Simulation summary

With GGA-PBEsol, we obtain for ZnMgSe2 [Cm] ((10-10) biaxial strain ε = +0.8% (a {211} plane of the underlying cubic structure)) a lattice constant a of 7.014 Å, a lattice constant b of 4.112 Å and a lattice constant c of 13.75 Å.
Calculations on rock-salt LiI with GW (G0W0@r2SCAN) yield a calculated band gap of 6.33 eV. Experimentally, LiI (Fm-3m) has a band gap of 6.1 eV (rock salt, mostly low-temperature values).
With r2SCAN+SOC, we obtain for the Sn6AsTe3S2 (010) surface [C2/m] (6.4 Å slab) a density of states within about 0.2 eV of the Fermi level of 0.261 states/eV per atom.
With HSE, we obtain for a neutral calcium vacancy defect (Vac_Ca) (4-fold site) in Pd2Ca3 [P4/mbm] (30-atom supercell, Pd-rich conditions) (remark: doubtful: it includes the strain energy of another functional's geometry) a formation energy of 0.13 eV.
Calculations on the GdOCl (100) surface [P4/nmm] (7.8 Å slab) with r²SCAN yield a surface energy of 0.81 J/m2.
Calculations on GaInTi2 [P4/mmm] with r²SCAN yield a lattice constant a of 2.900 Å and a lattice constant c of 8.172 Å.
With HSE, we obtain for the (110) surface of MgCoAs [Pnma] (5.0 Å film) a density of states within about 0.2 eV of the Fermi level of 0.147 states/eV per atom, a spin polarisation near the Fermi level of -56.33 % and a largest spin moment on one atom of 1.810 μB.
Calculations on the (100) surface of Ti2Te [C2/m] (14.1 Å film) with vdW-DF-C09 (remark: doubtful: it includes the strain energy of another functional's geometry) yield a surface energy of 0.99 J/m2.
Calculations on a neutral As vacancy (site 4 of 4) in GaAl6As7 [I-4m2] (28-atom cell) with r²SCAN yield a mean outward shift of the defect site's first shell of neighbours of -0.143 Å and a largest shift of a host atom of 0.896 Å.
Calculations on a 2D sheet of PtSn2ZrSe8 [C2] (number of layers: 2) with r²SCAN yield a mean electron effective mass of 0.83 m_e.
Calculations on a neutral K interstitial in KBaVF6 [P3m1] (27-atom cell) with r²SCAN yield a largest shift of a host atom of 1.818 Å.
With HSE, we obtain for Ag2Ba2S2Se [C2/m] a shortest distance between two atoms of 2.542 Å.
With optPBE-vdW, we obtain for MnLiPO5 [P-1] a largest spin moment on one atom of 2.444 μB.
With BEEF-vdW, we obtain for a neutral germanium vacancy defect (Vac_Ge) in SnBa2Ge [P21/m] (pure-element reservoirs, 32-atom supercell) (remark: doubtful: it includes the strain energy of another functional's geometry) a formation energy of 1.59 eV.
With SCAN+rVV10, we obtain for HAlTeO5 [C2/c] a volume of 11.3 Å³/atom.
Calculations on tin-site cadmium (Cd_Sn) in ilmenite-type SnZnO3 (x_Cd = 25%) with GW (G0W0@r2SCAN) yield a calculated widest gap near the Fermi level of 1.429 eV and a calculated gap between filled and empty levels of 0.922 eV. When undoped SnZnO3 (R-3) is measured, the optical gap is 3.7 eV (at an unstated temperature, by optical absorption).